Simulation summary

PW91 predicts that SnZrTi2O8 (space group Pmm2) (9 GPa) has a volume of 10.4 Å³/atom.
PBE+D3(BJ) predicts that Pb3ZnS4 (space group R-3m) (at 6 GPa) has a volume of 21.6 Å³/atom.
PET-MAD-S 1.6+D3(BJ) (machine-learned potential) gives S (space group P3121) a volume of 24.9 Å³/atom. Experimentally, S (Fddd) has a volume of 25.78 Å³/atom (diffraction).
DFT-r2SCAN gives TiAs (space group Fm-3m) a volume of 17.3 Å³/atom.
DFT-PBEsol gives Cu2ZnGeTe4 (space group I-42m) (+0.5% biaxial strain in the (001) plane) a volume of 26.7 Å³/atom.
DFT-PBE predicts that GeAs2S2Te2 (space group Imm2) has a volume of 25.7 Å³/atom.
DFT-PBEsol predicts that YSc2Al2N5 (space group R-3m) has a volume of 10.6 Å³/atom.
DFT-PBE predicts that WGeSi (space group I4mm) has a volume of 14.6 Å³/atom.
rev-vdW-DF2 gives WTaSe2Te2 (space group P3m1) (at 2 GPa) a volume of 22.7 Å³/atom.
PET-OMAD-S (machine-learned potential) gives ordered K0.5Li0.5Te (space group P63/mmc) a volume of 33.9 Å³/atom.
DFT (LDA) gives ilmenite CdTiO3 a volume of 11.3 Å³/atom. In experiments on CdTiO3 (R-3), the volume is 11.85 Å³/atom (diffraction).
rigid-ion Morse (force field) gives ordered Ge0.25Si0.75O2 (space group C2/m) ((100) plane strained biaxially by +2%) a volume of 8.8 Å³/atom.
DFT-PBE predicts that CoP3 skutterudite has a volume of 14.4 Å³/atom. Measurements on it find a volume of 14.33 Å³/atom (diffraction).
DFT-PBEsol gives K2TaNbO6 (space group Amm2) ((001) plane strained biaxially by +0.75%) a volume of 12.8 Å³/atom.
DFT-PBEsol gives hexagonal TaB2 a volume of 9.1 Å³/atom. In experiments on it, the volume is 8.90 Å³/atom (diffraction).
DFT-r2SCAN predicts that HfNi2Si2 (space group I4/mmm) has a volume of 13.3 Å³/atom.
vdW-DF-cx predicts that SnCl4 (space group P2/c) has a volume of 26.9 Å³/atom.
DFT-PBEsol gives α-Zr (space group P63/mmc) a volume of 22.5 Å³/atom. Measurements on Zr (P63/mmc) find a volume of 23.28 Å³/atom (diffraction).
MACE-MPA-0+D3(BJ) (machine-learned potential) gives LaCuOSe (space group P4/nmm) (+1% [100] uniaxial strain) a volume of 17.6 Å³/atom. Measurements on unstrained LaCuOSe (P4/nmm) find a volume of 18.19 Å³/atom (diffraction).
DFT-PBEsol predicts that FeSi-type PtAl has a volume of 14.4 Å³/atom.
DFT-PBE predicts that Nb2SiN (space group P4/mmm) has a volume of 14.0 Å³/atom.
SevenNet-l3i5 (machine-learned potential) predicts that RbKRhF6 (space group F-43m) (-0.75% [001] uniaxial strain) has a volume of 18.1 Å³/atom.
DFT-r2SCAN gives AuCd2 (space group Fm-3m) a volume of 22.9 Å³/atom.
MACE-MPA-0 (machine-learned potential) predicts that MoIrCoNi (space group Pmmm) has a volume of 12.9 Å³/atom.
PBE+D3(BJ) predicts that HfAsI (space group P3m1) ((0001) plane strained biaxially by +1%) has a volume of 27.7 Å³/atom.
DFT (LDA) predicts that full-Heusler LiIrGa2 has a volume of 13.3 Å³/atom. Experiment gives it a volume of 13.53 Å³/atom (diffraction).
DFT-PBEsol predicts that Ca2PbZrO6 (space group Fm-3m) (remark: doubtful) has a volume of 14.1 Å³/atom.
DFT-PBE predicts that CoTe (space group P63/mmc) (+0.75% biaxial strain in the (0001) plane) has a volume of 17.7 Å³/atom.
r2SCAN+D3(BJ)-ATM predicts that ordered Zr0.25Ti0.75O2 (space group Cm) has a volume of 12.6 Å³/atom.
DFT-PBE predicts that wurtzite GaP (space group P63mc) has a volume of 21.0 Å³/atom. When GaP (F-43m) is measured, the volume is 20.24 Å³/atom (diffraction).
PET-OMAD-S (machine-learned potential) predicts that CaCu5-type LaCu5 (space group P6/mmm) has a volume of 15.3 Å³/atom.
DFT-PBEsol predicts that MnFeB8 (space group P2/m) has a volume of 7.1 Å³/atom.